Q: What does DFT (PBE) give for a 2D sheet of MoS2?
A: The density of states within about 0.2 eV of the Fermi energy is 0.482 states/eV per atom.

In experiments on unstrained FeB (Pnma), the ordered moment is 1.1 μB (for Fe, 4 K, magnetisation).
Q: What does DFT (PBE) give for FeB (#62) (+1% uniaxial strain along [001])?
A: The density of states within about 0.2 eV of the Fermi energy is 0.784 states/eV per atom, the spin polarization near the Fermi level is -75.39 % and the highest spin magnetic moment among all atomic sites is 1.190 μB.

Q: What does DFT (PBEsol) give for WNbSi4 (#38)?
A: The density of states within about 0.2 eV of the Fermi energy is 0.579 states/eV per atom.

Task: estimate the DFT (r2SCAN) result for a 2D sheet of IrO2.
Answer: density of states within about 0.2 eV of the Fermi energy 0.845 states/eV per atom and average in-plane Young's modulus Y_2D 136.2 N/m

Q: What does DFT (PBE) give for Fe2Ni (I4/mmm) (at 3 GPa)?
A: The density of states within about 0.2 eV of the Fermi energy is 0.800 states/eV per atom, the mean magnitude of the group velocity on the Fermi surface is 3.630 10⁵ m/s, the spin polarization near the Fermi level is -32.06 % and the highest spin magnetic moment among all atomic sites is 2.504 μB.

Q: What does PW91 give for Cd3PSb (#156) (at 2 GPa)?
A: The density of states within about 0.2 eV of the Fermi energy is 0.270 states/eV per atom.

Q: What does DFT (PBE) give for RuTiCa2O6 (#123)?
A: The density of states within about 0.2 eV of the Fermi energy is 0.336 states/eV per atom.

Task: estimate the DFT (PBE) result for WHfCN (#160) (at 10 GPa).
Answer: density of states within about 0.2 eV of the Fermi energy 0.301 states/eV per atom and mean magnitude of the group velocity on the Fermi surface 6.646 10⁵ m/s

Task: estimate the r2SCAN+rVV10 result for AuAgIn3 (C2) (on the lattice of AuAgSn3) (remark: doubtful).
Answer: density of states within about 0.2 eV of the Fermi energy 0.415 states/eV per atom

Task: estimate the DFT (LDA) result for ReSSe (#186) (at 4 GPa).
Answer: density of states within about 0.2 eV of the Fermi energy 0.705 states/eV per atom

Q: What does MS2 give for Al2RhRu (#225) (on the lattice of RuCoAl2)?
A: The density of states within about 0.2 eV of the Fermi energy is 0.232 states/eV per atom and the mean magnitude of the group velocity on the Fermi surface is 9.556 10⁵ m/s.

Task: estimate the DFT (LDA) result for simple cubic Sb (at 2 GPa).
Answer: density of states within about 0.2 eV of the Fermi energy 0.455 states/eV per atom and mean magnitude of the group velocity on the Fermi surface 16.49 10⁵ m/s

Task: estimate the DFT (r2SCAN) result for HfTiCSi (R3m).
Answer: density of states within about 0.2 eV of the Fermi energy 0.387 states/eV per atom and mean magnitude of the group velocity on the Fermi surface 5.058 10⁵ m/s

Task: estimate the revPBE result for CsCl-type CoSi.
Answer: density of states within about 0.2 eV of the Fermi energy 0.844 states/eV per atom, spin polarization near the Fermi level -57.43 % and highest spin magnetic moment among all atomic sites 0.551 μB

Q: What does DFT (PBEsol) give for ScGe3B3 (#160)?
A: The density of states within about 0.2 eV of the Fermi energy is 0.486 states/eV per atom.

Q: What does DFT (PBE) give for Co3NiGeSi3 (R3) (+1% biaxial strain in the (0001) plane)?
A: The density of states within about 0.2 eV of the Fermi energy is 0.396 states/eV per atom.

Experiment gives Fe0.5Ni0.5 (alloy, Fm-3m) an ordered moment of 2.54 μB (single crystal, for Fe, 300 K, disordered, neutron scattering).
Task: estimate the DFT (PBE) result for tetrataenite (FeNi).
Answer: density of states within about 0.2 eV of the Fermi energy 0.628 states/eV per atom, spin polarization near the Fermi level -43.98 %, highest spin magnetic moment among all atomic sites 2.659 μB and total-energy difference E − E_C2/m -61.44 meV atom⁻¹

Q: What does DFT (LDA) give for Pd3TeSe5 (P3m1)?
A: The density of states within about 0.2 eV of the Fermi energy is 0.445 states/eV per atom.

Task: estimate the DFT (PBEsol) result for Pt2CoRh (#12) (+2% uniaxial strain along [001], other dimensions held).
Answer: density of states within about 0.2 eV of the Fermi energy 1.429 states/eV per atom, mean magnitude of the group velocity on the Fermi surface 2.932 10⁵ m/s, spin polarization near the Fermi level -16.97 %, highest spin magnetic moment among all atomic sites 2.014 μB, ΔE vs. the undeformed cell 7.183 meV atom⁻¹ and uniaxial stress (tension positive) 8.007 GPa

Task: estimate the DFT (PBE) result for In4GaAs2Bi3 (#119) (on the lattice of In4GaAs2Sb3) (remark: doubtful).
Answer: density of states within about 0.2 eV of the Fermi energy 0.105 states/eV per atom

Q: What does rev-vdW-DF2 give for YAuH4 (#65)?
A: The density of states within about 0.2 eV of the Fermi energy is 0.082 states/eV per atom.

Task: estimate the DFT (PBE) result for Ti6BSi2 (P-62m) (+2% biaxial strain in the (0001) plane).
Answer: density of states within about 0.2 eV of the Fermi energy 0.642 states/eV per atom, ΔE vs. the undeformed cell 10.06 meV atom⁻¹ and mean in-plane stress (negative in compression) 5.487 GPa

Task: estimate the LAK result for body-centered cubic Au.
Answer: density of states within about 0.2 eV of the Fermi energy 0.270 states/eV per atom, mean magnitude of the group velocity on the Fermi surface 14.90 10⁵ m/s, elastic stiffness constant C11 94.58 GPa, elastic stiffness constant C12 100.9 GPa and elastic stiffness constant C44 33.43 GPa

Q: What does vdW-DF-C09 give for Ru3Ta (#221)?
A: The density of states within about 0.2 eV of the Fermi energy is 1.094 states/eV per atom and the mean magnitude of the group velocity on the Fermi surface is 4.936 10⁵ m/s.

Q: What does DFT (PBEsol) give for Ge2InGaTe5 (#156)?
A: The density of states within about 0.2 eV of the Fermi energy is 0.321 states/eV per atom.

Q: What does DFT (r2SCAN) give for NbZrSn2O6 (#160) (on the lattice of Sn2ZrTiO6)?
A: The density of states within about 0.2 eV of the Fermi energy is 0.506 states/eV per atom.

In experiments on WS2 (P63/mmc), the Young's modulus is 302.4 GPa (monolayer).
Task: estimate the DFT (LDA) result for WS2 (#164).
Answer: density of states within about 0.2 eV of the Fermi energy 0.383 states/eV per atom, modulus of rigidity (Hill average) 46.32 GPa, polycrystalline Young's modulus (Hill) 112.7 GPa, elastic stiffness constant C11 219.8 GPa, elastic stiffness constant C12 16.10 GPa and elastic stiffness constant C13 41.06 GPa

Q: What does revPBE give for MoNb2TiN4 (#156) (+1% biaxial strain in the (11-20) plane, other dimensions held)?
A: The density of states within about 0.2 eV of the Fermi energy is 0.396 states/eV per atom.

Q: What does DFT (PBE) give for CrMoTe6 (#225)?
A: The density of states within about 0.2 eV of the Fermi energy is 1.317 states/eV per atom, the spin polarization near the Fermi level is 16.42 % and the highest spin magnetic moment among all atomic sites is 2.642 μB.

Q: What does MS2 give for Pt2Fe (#164) (on the lattice of FeCo2)?
A: The density of states within about 0.2 eV of the Fermi energy is 0.740 states/eV per atom, the mean magnitude of the group velocity on the Fermi surface is 5.658 10⁵ m/s, the spin polarization near the Fermi level is 6.90 % and the highest spin magnetic moment among all atomic sites is 2.626 μB.

Q: What does WC give for Nb (+1.5% biaxial strain in the (001) plane)?
A: The density of states within about 0.2 eV of the Fermi energy is 1.496 states/eV per atom and the mean magnitude of the group velocity on the Fermi surface is 5.574 10⁵ m/s.

Q: What does RPBE give for ZnNiBi2 (P-3m1)?
A: The density of states within about 0.2 eV of the Fermi energy is 0.453 states/eV per atom and the mean magnitude of the group velocity on the Fermi surface is 6.180 10⁵ m/s.